[PBEsol] α-InCuSe2, -1% uniaxial strain along [001]: volume per atom = 24.1 Å³ per atom; vs measured: unstrained InCuSe2 (I-42d): volume = 24.30 Å³/atom (293 K, diffraction)